Within WC, a two-dimensional structure of ZrS2 is found to have an ionization potential (IP) of 6.92 eV.
When Cd (P63/mmc) is measured, the volume is 21.59 Å³/atom (diffraction). Within DFT (LDA), hcp Cd is found to have an atomic volume of 19.5 Å³/atom.
Cd3S2Se in No. 156 was studied in DFT (LDA) (remark: without LO-TO splitting), where its top zone-centre optical mode equals 302 1/cm.
CrN in No. 139 (+0.75% shear deformation between [110] and [001]) was studied in DFT-r2SCAN, where its net spin moment equals 0.00 μ_B/atom.